PET-MAD-S 1.6 (machine-learned potential) predicts that Cu3 Ni1 (space group No. 139) (-2% uniaxial strain along [100]) has an energy relative to the unstrained structure of 1.192 meV atom⁻¹ and a uniaxial normal stress (compression negative) of -1.666 GPa.

GW (G0W0 from PBE) gives rock-salt BaO (space group Fm-3m) a theoretical band gap of 3.09 eV. When it is measured, the band gap is 4.2 eV (single crystal).

revPBE predicts that RuCoGeAl (space group P4mm) has a magnetic moment of 0.09 Bohr magnetons per atom.

PBE+U predicts that Cs1 Fe1 O3 Rb2 (space group No. 12) has a lattice constant a of 7.806 angstrom, a b lattice parameter of 11.81 angstrom, a c lattice constant of 7.036 angstrom and a conventional unit cell angle β of 104.6 degrees.

DFT (PBE) predicts that In1 N4 Sc2 Y1 (space group No. 10) (-0.5% uniaxial strain along [001]) has an electron effective mass m* of 0.29 m₀.

DFT (PBE) predicts that Al2 As4 Ga3 In1 P2 (space group No. 1) (+2% uniaxial strain along [100]) has an electron effective mass m* of 0.07 m₀.

HSEsol predicts that a two-dimensional structure of Ga1 In1 S1 Se1 has a theoretical band gap of 2.27 eV.

DFT (PBEsol) predicts that Sc3Ga2N5 (space group C2/m) (-2.25% biaxial strain in the (001) plane) has a lattice constant a of 9.472 angstrom, a b lattice parameter of 4.338 angstrom, a c lattice constant of 6.764 angstrom, a density of 5.556 g/cm^3, an average distance from each atom to its closest neighbor of 2.077 angstrom and a shortest Ga–neighbor distance in the first coordination shell of 2.027 angstrom.

DFT (PBE) gives C2 Si1 Ti1 (space group No. 160) an average volume per atom of 11.9 Å³ per atom.

PBE+D3(BJ) predicts that β-triniobium octabromide (+2% biaxial strain in the (0001) plane, other dimensions held) has an energy relative to the unstrained structure of 7.141 meV atom⁻¹ and a mean in-plane stress σ_∥ (positive = tensile) of 2.294 GPa.

DFT-LDA predicts that Cu2ZnSnSe4 (space group P4mm) (remark: doubtful: it relaxed to a cell whose proportions differ from the given one's by over 8%) has an average volume per atom of 20.7 Å³ per atom. Experiment gives Cu2ZnSnSe4 (I-42m) a volume of 22.93 Å³/atom (diffraction).

DFT (PBEsol) gives Ge3Si3N8 (space group C2) (+1.5% biaxial strain in the (100) plane) a longest center-to-vertex distance in the Ge coordination polyhedron of 1.872 angstrom and a lattice strain perpendicular to the (100) planes of -1.705 %.

DFT (PBEsol) predicts that Ba3GeO4 (space group Pm-3m) (remark: without LO-TO splitting) has an ω_max(Γ) of 269 cm-1.

vdW-DF predicts that Ag1 O2 Sc1 (space group No. 141) has a theoretical E_g (direct) of 2.025 eV.

DFT (PBEsol) gives a two-dimensional structure of indium monotelluride an ionisation energy of 5.42 eV.

SevenNet-0 (machine-learned potential) gives Ba2 La1 Nb1 O6 (space group No. 123) an average volume per atom of 17.0 Å³ per atom. As measured, Ba2 La1 Nb1 O6 (C2/m) has a volume of 15.61 Å³/atom (300 K, diffraction).

MACE-MPA-0 (machine-learned potential) predicts that Ba2ScNbSe6 (space group Fm-3m) has an aggregate compressional wave velocity V_P of 3.563 km/s, a S-wave velocity of the polycrystalline material of 1.667 km/s and a θ_D from elastic constants of 183.8 K.

RPBE predicts that rutile germanium dioxide (space group No. 136) (+1% biaxial strain in the (100) plane) has a theoretical band gap of 1.14 eV. Experimentally, unstrained GeO2 (rutile, P42/mnm) has a band gap of 4.6 eV (single crystal, spectroscopic ellipsometry).

DFT (PBEsol) gives a two-dimensional structure of La1 Lu1 Te6 (remark: doubtful) a work function of 4.86 eV.

DFT (PBEsol) gives B11 TiAg (space group No. 129) (+1.6% biaxial strain in the (110) plane) an electronic DOS in a window of about ±0.2 eV centered on the Fermi energy of 0.504 states/eV per atom, an average Fermi velocity of 3.297 10⁵ m/s, an energy relative to the unstrained structure of 2.734 meV atom⁻¹ and a mean in-plane stress σ_∥ (positive = tensile) of 1.589 GPa.

DFT (PBE) predicts that As2 O7 Sn1 (space group No. 14) has a theoretical E_g (direct) of 2.289 eV.

DFT (r2SCAN) predicts that La2 N1 P1 (space group No. 166) (remark: doubtful) has an electronic DOS in a window of about ±0.2 eV centered on the Fermi energy of 0.046 states/eV per atom.

DFT (PBE) predicts that Si4 Ta3 Zr1 (space group No. 25) has a lattice constant a of 3.446 angstrom, a b lattice parameter of 7.883 angstrom, a c lattice constant of 4.893 angstrom, a density of 9.325 g/cm^3 and an average distance from each atom to its closest neighbor of 2.659 angstrom.

HSEsol gives C2 Ge1 O8 Sn1 (space group No. 35) (on the lattice of SnGeSi2O8) a theoretical E_g (direct) of 4.534 eV.